- Sc4C2TeSe (R3m, rhombohedral): DFT (PBEsol) volumetric mass density 3.929 g cm⁻³, avg. NN distance rNN 2.264 Å, unit-cell parameter a 3.779 Å, lattice parameter c 84.17 Å, mean first-shell distance ⟨R⟩ for the Sc site 2.206 Å
- ScAlO3 (R32), +1% uniaxial strain along [0001]: DFT (PBEsol) mean atomic volume 10.1 A^3/atom [measured: unstrained ScAlO3 (Pnma): volume 9.30 Å³/atom (293 K, diffraction)]
- MoO2, sheet: r²SCAN+SOC electron affinity (EA) 5.86 eV
- Ba2SrSi6 (P-3m1): DFT (PBEsol) unit-cell parameter a 4.021 Å, lattice parameter c 15.44 Å, volumetric mass density 4.077 g cm⁻³, avg. NN distance rNN 2.684 Å, minimum first-shell coordination distance d_min of Sr 3.148 Å, longest Sr bond length in the first coordination shell 3.148 Å
- InAlNSb (R3m), on the lattice of InGaNSb: SCAN density of states within about 0.2 eV of the Fermi energy 0.214 states/eV per atom
- TaSi5C6 (P31m, trigonal): DFT-LDA (remark: doubtful: it includes the strain energy of another functional's geometry) formation energy from the elements -0.05 eV/atom
- K2ZrO3 (Pnma): hybrid DFT (HSE06) computed band gap 5.25 eV
- Ru4GeSi3 (R3, rhombohedral): DFT (PBEsol) formation energy from the elements -0.60 eV/atom
- holmium monoarsenide (HoAs) (Fm-3m, cubic), -3% biaxial strain parallel to (110): DFT (PBEsol) (remark: not the ground state; doubtful: the cells may be in different spin or electronic states, so their differences needn't come from the stated change) εzz (z normal to the (110) plane) 2.033 %
- Ta3Mo2CrN6 (P3m1, trigonal): DFT (PBEsol) computed band gap 0.00 eV
- half-Heusler LiMgP (F-43m, cubic), uniaxial strain ε = +1% along [110]: PET-OMat-S (machine-learned potential) mean atomic volume 18.2 A^3/atom
- Ga4TeSe3 (P3m1, trigonal), uniaxial strain ε = -0.5% along [0001]: SevenNet-0+D3(BJ) (machine-learned potential) mean atomic volume 25.8 A^3/atom
- MnCoGeSi (P21, monoclinic): DFT (PBEsol) unit-cell parameter a 4.537 Å, lattice parameter c 4.543 Å, volumetric mass density 7.668 g cm⁻³, avg. NN distance rNN 2.323 Å, lattice parameter β (conventional cell) 90.72 °
- VPtTe4 (P2/m): r²SCAN+rVV10 density of states within about 0.2 eV of the Fermi energy 0.435 states/eV per atom, spin polarisation in the vicinity of the Fermi level 26.46 %, largest on-site spin moment 1.858 μB
- zinc-blende gallium monoarsenide (F-43m, cubic), sheared by +3% between the [110] and [001] axes: bond-order (force field) E(ε) − E(0) 3.055 meV atom⁻¹, tangential stress 1.440 GPa
- BaClBr (P4/nmm, tetragonal): DFT (PBE) computed band gap 4.41 eV